Computed values

Task: estimate the PBE result for Fe2NiNO (space group I4mm, No. 107).
Answer: near-Fermi-level density of states (DOS, window half-width ≈ 0.2 eV) 0.829 states/eV per atom, spin polarization near EF -57.81 % and maximum site-projected spin moment 3.450 μ_B

Task: estimate the PBE result for HfNbN2 (space group P-6m2, No. 187).
Answer: unit-cell edge length a 3.050 angstrom, lattice parameter c 5.560 angstrom, crystal density 11.10 g/cm³ and nearest-neighbor distance averaged over all atoms 2.229 angstrom

Q: What does vdW-DF-cx give for hcp ruthenium (space group P63/mmc, No. 194)?
A: The volume per atom is 13.4 Å^3/atom.
When it is measured, the volume is 13.55 Å³/atom (diffraction).

Task: estimate the SCAN result for Sn2C3Si3 (space group Cm, No. 8) (uniaxial ε_[001] = +2.25%, ε⊥ = 0).
Answer: near-Fermi-level density of states (DOS, window half-width ≈ 0.2 eV) 0.125 states/eV per atom

Task: estimate the PBEsol result for Hf4CrN5 (space group I4/m, No. 87).
Answer: calculated bandgap 0.00 eV

Task: estimate the LDA result for ordered In0.5Al0.5S0.75Se0.25 (space group Pm, No. 6) (+0.75% (010) biaxial strain).
Answer: calculated bandgap 1.31 eV

Q: What does r2SCAN give for ordered Mg0.25Zn0.75O (space group Cc, No. 9) (-3% (001) biaxial strain)?
A: The unit-cell edge length a is 10.07 angstrom, the b-axis lattice constant is 6.295 angstrom, the lattice parameter c is 5.822 angstrom, the crystal density is 5.121 g/cm³, the nearest-neighbor distance averaged over all atoms is 1.954 angstrom and the shortest O–neighbor distance in the first coordination shell is 1.945 angstrom.

Task: estimate the PBEsol result for a two-dimensional structure of Bi2SbAsSe3Te3 (both in-plane lattice constants changed by -1%).
Answer: me* 0.10 m0

Q: What does PET-MAD-S 1.6 (machine-learned potential) give for SrSnO2 (space group R3m, No. 160)?
A: The volume per atom is 18.6 Å^3/atom.

Task: estimate the PET-MAD-S 1.6 (machine-learned potential) result for Ni5Ge3 (space group C2/c, No. 15) (-2% (100) biaxial strain).
Answer: strain energy 6.826 meV per atom and ⟨σ∥⟩ (tension positive) -4.633 GPa

Task: estimate the PBE+D3(BJ) result for NbSSe (space group R3m, No. 160).
Answer: crystal density 5.710 g/cm³, nearest-neighbor distance averaged over all atoms 2.506 angstrom, unit-cell edge length a 3.357 angstrom, lattice parameter c 18.23 angstrom and average distance from the Nb site to its 6 nearest neighbors 2.529 angstrom

Q: What does r²SCAN+rVV10 give for GeOS (space group P4/nmm)?
A: The near-Fermi-level density of states (DOS, window half-width ≈ 0.2 eV) is 0.449 states/eV per atom.

Task: estimate the PBE+U result for Ba2FeWO6 (space group I4/mmm).
Answer: unit-cell edge length a 5.900 angstrom and lattice parameter c 8.111 angstrom
In the lab, it shows a = 5.745, c = 8.111 Å (diffraction).

Task: estimate the PBEsol result for In2AlAs3 (space group I-4m2, No. 119).
Answer: lowest optical phonon frequency at Γ (imaginary shown as negative) 44.15 1/cm

Q: What does HSE06 give for zirconium tetrachloride (space group P2/c, No. 13) (applied [001]–[010] shear of +2.4%)?
A: The calculated lowest direct bandgap is 4.875 eV.

Q: What does AM05 give for YReRu2Si2 (space group Cmmm, No. 65)?
A: The calculated bandgap is 0.00 eV.

Task: estimate the PET-OMat-S (machine-learned potential) result for cubic zinc telluride (+0.5% (110) biaxial strain).
Answer: volume per atom 29.7 Å^3/atom
When unstrained ZnTe (F-43m) is measured, the volume is 28.22 Å³/atom (diffraction).

Q: What does PBE+D3(BJ) give for Hf3S4Se2 (space group Cm) (+1% biaxial strain in the (010) plane)?
A: The maximum distance from S to its first-shell neighbors is 2.553 angstrom and the strain perpendicular to the (010) plane is -0.229 %.

Task: estimate the GFN1-xTB (tight binding) result for SnSi4C5 (space group R3m) (+3% biaxial strain in the (0001) plane, other dimensions held).
Answer: calculated bandgap 2.00 eV

Task: estimate the GFN1-xTB (tight binding) result for ZrSi3C2Ge2 (space group R3m, No. 160) (10 GPa).
Answer: near-Fermi-level density of states (DOS, window half-width ≈ 0.2 eV) 0.524 states/eV per atom

Task: estimate the optB88-vdW result for Ge7Si5 (space group C2).
Answer: volume per atom 22.8 Å^3/atom

Q: What does HSEsol give for scandium niobate (space group Cmmm, No. 65) (applied [100]–[001] shear of +3.6%)?
A: The calculated bandgap is 3.49 eV.
When unstrained ScNbO4 (monoclinic wolframite-type, P2/c) is measured, the band gap is 4.8 eV (powder, UV-vis diffuse reflectance).

Q: What does PBEsol give for copper stannate (space group R32, No. 155)?
A: The volume per atom is 11.3 Å^3/atom.

Q: What does PBE give for L12 PdPt3 (remark: doubtful)?
A: The Fermi velocity averaged over the Fermi surface is 2.767 10⁵ m/s.

Task: estimate the r2SCAN result for hafnium germanate (space group I41md, No. 109).
Answer: me* 0.36 m0

Q: What does r2SCAN give for γ-titanium aluminide?
A: The near-Fermi-level density of states (DOS, window half-width ≈ 0.2 eV) is 0.800 states/eV per atom, the Fermi velocity averaged over the Fermi surface is 4.082 10⁵ m/s, the shear modulus (VRH average) is 77.75 GPa, the polycrystalline Young's modulus (Hill) is 191.9 GPa, the Poisson's ratio νH in the Hill approximation is 0.234 and the longitudinal sound speed in the polycrystalline material is 7.608 km s⁻¹.
As measured, TiAl (γ, P4/mmm) has a shear modulus of 70.1 GPa, a Young's modulus of 175 GPa and a Poisson's ratio of 0.238.

Q: What does r2SCAN give for HfWO5 (space group Pmm2, No. 25) (+2% (001) biaxial strain)?
A: The ⟨σ∥⟩ (tension positive) is 8.691 GPa.

Q: What does r2SCAN give for InBAlAs3 (space group Cm)?
A: The calculated lowest direct bandgap is 0.810 eV.

Q: What does PET-OMat-S (machine-learned potential) give for ordered Ga0.5Al1.5BSb3 (space group P31m, No. 157)?
A: The elastic constant C44 is 29.04 GPa, the Poisson's ratio νH in the Hill approximation is 0.255, the Vickers hardness HV from an empirical formula is 4.948 GPa, the longitudinal sound speed in the polycrystalline material is 4.554 km s⁻¹, the polycrystalline transverse sound velocity is 2.610 km s⁻¹ and the θD from the mean sound velocity is 291.5 K.

Task: estimate the PET-MAD-S 1.6 (machine-learned potential) result for HfMoN2 (space group P-3m1, No. 164) (+1% (11-20) biaxial strain).
Answer: strain energy 3.591 meV per atom and ⟨σ∥⟩ (tension positive) 5.283 GPa

Q: What does PBEsol give for alpha-quartz-type FePO4 (space group P3121) (-1% biaxial strain in the (11-20) plane) (remark: not the ground state)?
A: The unit-cell edge length a is 5.075 angstrom, the lattice parameter c is 11.20 angstrom, the crystal density is 2.986 g/cm³, the nearest-neighbor distance averaged over all atoms is 1.595 angstrom, the shortest P–neighbor distance in the first coordination shell is 1.542 angstrom and the maximum distance from P to its first-shell neighbors is 1.545 angstrom.
Experimentally, unstrained FePO4 (P3121) has a = 5.038, c = 11.25 Å (neutron powder diffraction). Experimentally, unstrained FePO4 (α, trigonal, P3121) has a density of 3.02 g/cm³.

Task: estimate the PBEsol result for ordered Hf0.5Zr0.5O2 (space group Cmmm, No. 65).
Answer: crystal density 7.368 g/cm³, nearest-neighbor distance averaged over all atoms 2.080 angstrom, unit-cell edge length a 6.827 angstrom, b-axis lattice constant 6.842 angstrom, lattice parameter c 3.220 angstrom and average distance from the Zr site to its 6 nearest neighbors 2.096 angstrom